First-principles data

Compound & Symmetry & System & Functional & Remark & Result & experiment \\
\hline
tetragonal MoSn$_2$O$_6$ & P4$_2$/mnm, tetragonal & (001) surface, slab thickness = 19.4 Å & GGA-PBEsol & doubtful & surface energy σ 0.23 J m-2 & - \\
monoclinic NiCu$_2$Al$_2$ & Cm, monoclinic & - & EAM (force field) & - & G$_H$ 22.78 GPa; VRH-averaged elastic modulus E 62.57 GPa; Poisson's ratio (Hill) 0.373; longitudinal wave velocity of the polycrystalline aggregate 4.436 km s⁻¹; transverse elastic wave velocity in the polycrystal 1.995 km s⁻¹; θ$_D$ from elastic constants 278.5 K & - \\
CuGePSe & R3m & neutral Se-on-Cu antisite, 28-atom cell & optB88-vdW & - & mean density of states in a window of roughly ±0.4 eV centred on E$_F$ 0.315 states/eV per atom & - \\
chalcopyrite AgAlS$_2$ & - & Ti$_{Ag}$, 1 out of 10 & HSE & doubtful: the moment doesn't fit the electron count, so bands are partly filled on this k-mesh & calculated largest E$_g$ near the Fermi energy 1.846 eV; calculated energy gap between occupied and unoccupied states 0.000 eV; net spin magnetic moment per cell 2.75 Bohr magnetons; largest local magnetic moment (spin contribution) 1.823 Bohr magnetons & AgAlS2 (I-42d): band gap = 3.19 eV (the energy of the direct band-edge exciton, at 300 K, by thermoreflectance spectroscopy, on a single crystal) \\